Simulation summary

Q: What does PBEsol give for HfZnO3 in R3c, no. 161 (remark: doubtful)?
A: The hole mass (harmonic mean over directions) is 2.791 m_e.

Q: What does r2SCANh give for TlGaPAs in I-4m2 (remark: doubtful: it includes the strain energy of another functional's geometry)?
A: The energy relative to the Pmm2 order is 2.009 meV/atom.

Task: estimate the PBE result for chromous fluoride (CrF2) in P42/mnm, no. 136 (remark: not the ground state).
Answer: volume 12.8 Å³ per atom
In experiments on CrF2 (P21/c), the volume is 12.96 Å³/atom (diffraction).

Task: estimate the revPBE result for CdPbTe2 in R3m, no. 160.
Answer: electron effective mass 0.22 electron masses